DFT results

Crystal & Space group & Method & V_MLIP (MLIP-relaxed geometry, not DFT-relaxed) [Å^3/atom] & MLIP formation energy (MLIP-relaxed structure, no DFT relaxation) [eV/atom] & MLIP energy above competing phases (MLIP-relaxed structure, no DFT relaxation) [meV atom⁻¹] & measured \\
\hline
triclinic BeSi2O5 & P-1 & a learned potential, on a structure that the potential relaxed and DFT didn't & 12.41 & -3.147 & 38 & - \\
ScZrTiMo3 & P-6m2 & a learned potential, on a structure that the potential relaxed and DFT didn't & 18.16 & -0.009 & 85 & - \\
orthorhombic K2Na2AlW3O12 & Fmmm & a learned potential, on a structure that the potential relaxed and DFT didn't & 11.41 & -2.381 & 81 & - \\
TlAsO3 & P21 & a learned potential, on a structure that the potential relaxed and DFT didn't & 18.10 & -1.255 & 63 & - \\
rhombohedral AgFeSeO4 & R-3 & a learned potential, on a structure that the potential relaxed and DFT didn't & 13.44 & -0.920 & 174 & - \\
monoclinic YBeH2BO5 & P2_1/c & a learned potential, on a structure that the potential relaxed and DFT didn't & 8.07 & -2.662 & 65 & - \\
cubic RhZnAs & F-43m & a learned potential, on a structure that the potential relaxed and DFT didn't & 16.47 & -0.267 & 239 & - \\
CaSnGe2Se3S & Pmmm & a learned potential, on a structure that the potential relaxed and DFT didn't & 23.39 & -0.770 & 102 & - \\
monoclinic Ag3V4O12 & C2 & a learned potential, on a structure that the potential relaxed and DFT didn't & 14.10 & -1.736 & 66 & - \\
tetragonal Y8Co10Si2H13 & P-4m2 & a learned potential, on a structure that the potential relaxed and DFT didn't & 12.18 & -0.538 & 65 & - \\
monoclinic Hf3N4 & C2/m & a learned potential, on a structure that the potential relaxed and DFT didn't & 13.11 & -1.779 & 9 & Hf3N4 (I-43d): volume = 10.75 Å³/atom (diffraction) \\
tetragonal Si3O4N2H2 & I-42m & a learned potential, on a structure that the potential relaxed and DFT didn't & 14.64 & -2.062 & 22 & - \\
Ca3N2 & R-3m & a learned potential, on a structure that the potential relaxed and DFT didn't & 21.35 & -0.710 & 140 & Ca3N2 (Ia-3): formation enthalpy = -439.3 kJ/mol (single crystal, 298 K) \\
tetragonal Ir8Ge & I4/mmm & a learned potential, on a structure that the potential relaxed and DFT didn't & 14.10 & 0.075 & 148 & - \\
tetragonal BeInBS4 & I-4 & a learned potential, on a structure that the potential relaxed and DFT didn't & 17.40 & -0.797 & 30 & - \\
orthorhombic SrRuO4 & Pbcm & a learned potential, on a structure that the potential relaxed and DFT didn't & 12.11 & -1.677 & 32 & - \\